| formula | space group | case | measured | method | remark | ω_max(Γ) [cm⁻¹] |
|---|---|---|---|---|---|---|
| V₂GdGe₂ | No. 139 | - | - | PET-OMat-S (machine-learned potential) | without LO-TO splitting | 289 |
| TiGeSiO₆ | No. 3 | - | - | MACE-MPA-0 (machine-learned potential) | without LO-TO splitting | 1011 |
| hcp Ni | No. 194 | -2.4% isotropic strain within the (11-20) plane | - | PW91 | without LO-TO splitting | 292 |
| ZnBeSe₂ | No. 156 | shear strain of +1.5% between the [1-100] and [0001] directions | - | PBEsol | without LO-TO splitting | 507 |
| rock-salt VC | No. 225 | at 6 GPa | - | MACE-MPA-0 (machine-learned potential) | without LO-TO splitting | 488 |
| BScN₂ | No. 115 | - | - | PET-OMAD-S (machine-learned potential) | without LO-TO splitting | 796 |
| In₂BAlAs₄ | No. 156 | - | - | PET-OMat-S (machine-learned potential) | without LO-TO splitting | 569 |
| ScMgSe₂I | No. 119 | shear strain of +2.25% between the [001] and [100] directions | - | PBEsol | without LO-TO splitting | 294 |
| PtCoNi2Si8 | Cm | - | - | SevenNet-0 (machine-learned potential) | without LO-TO splitting | 357 |
| SiGe | No. 44 | - | Si0.5Ge0.5 (diamond-type random alloy, Fd-3m): highest zone-centre phonon 490 cm⁻¹ (film, 300 K, Raman scattering) | r²SCAN | without LO-TO splitting | 469 |
| ScInN₂ | No. 160 | - | - | r²SCAN | without LO-TO splitting | 595 |
| CrB | Cmcm | -1% uniaxial strain along [010] | - | PBEsol | without LO-TO splitting | 841 |
| AuSbO₂ | No. 99 | - | - | SevenNet-l3i5 (machine-learned potential) | without LO-TO splitting | 465 |
| Ti₂CaSrO₆ | No. 121 | - | - | PBE | without LO-TO splitting | 794 |
| ScGaCu₂O₄ | No. 164 | - | - | MACE-MPA-0 (machine-learned potential) | without LO-TO splitting | 680 |
| Ga₂TeSe | No. 164 | under uniaxial strain of -1.2% in the [0001] direction | - | MACE-MPA-0+D3(BJ) (machine-learned potential) | without LO-TO splitting | 273 |
| VMo₂WS₈ | No. 25 | - | - | GFN1-xTB (tight binding) | without LO-TO splitting | 433 |
| Al₂PtRh | No. 123 | - | - | SevenNet-0 (machine-learned potential) | doubtful: it relaxed to a cell whose proportions differ from the given one's by over 8%; without LO-TO splitting | 394 |
| GaIn₇TeSe₇ | No. 156 | - | - | PBE+D3(BJ) | without LO-TO splitting | 246 |
| GaAlSb2 | P3m1 | - | - | PBEsol | without LO-TO splitting | 316 |
| TiRu₂SrO₆ | No. 123 | - | - | CHGNet 0.3.0 (machine-learned potential) | without LO-TO splitting | 757 |
| zinc-blende CdS | - | under uniaxial strain of +1.5% in the [001] direction | CdS (F-43m): highest zone-centre phonon 246 cm⁻¹ (film, 4.1 nm, 100 K, in situ resonant Raman) | PBEsol | without LO-TO splitting | 237 |
| ZrHfSe₄ | No. 119 | - | - | PET-OMat-S+D3(BJ) (machine-learned potential) | without LO-TO splitting | 207 |
| HgCdSTe | No. 156 | under uniaxial strain of +0.5% in the [0001] direction | - | Stillinger-Weber (force field) | without LO-TO splitting | 328 |
| CdMg₃ | No. 221 | under uniaxial strain of +2.4% in the [001] direction | - | PBEsol | without LO-TO splitting | 253 |
| Cs₂ClBr | No. 225 | - | - | SevenNet-l3i5 (machine-learned potential) | without LO-TO splitting | 86 |
| Ni₄Mn | No. 166 | - | - | MEAM (force field) | without LO-TO splitting | 296 |
| CoNiCu | I4mm | - | - | PBEsol | without LO-TO splitting | 279 |
| L12 Ni₃Si | - | +1% isotropic strain within the (001) plane | - | PET-OMat-S (machine-learned potential) | without LO-TO splitting | 317 |
| fluorite-type CoSi₂ | - | +0.8% isotropic strain within the (110) plane | - | GFN1-xTB (tight binding) | without LO-TO splitting | 333 |
| GaSb | I-4m2 | - | GaSb (zinc blende, F-43m): highest zone-centre phonon 225.6 cm⁻¹ (Raman scattering) | PBEsol | without LO-TO splitting | 148 |
| SrCrO4 | I41/amd | - | SrCrO4 (P21/c): highest zone-centre phonon 970 cm⁻¹ (single crystal, Raman spectroscopy) | MACE-MPA-0 (machine-learned potential) | without LO-TO splitting | 891 |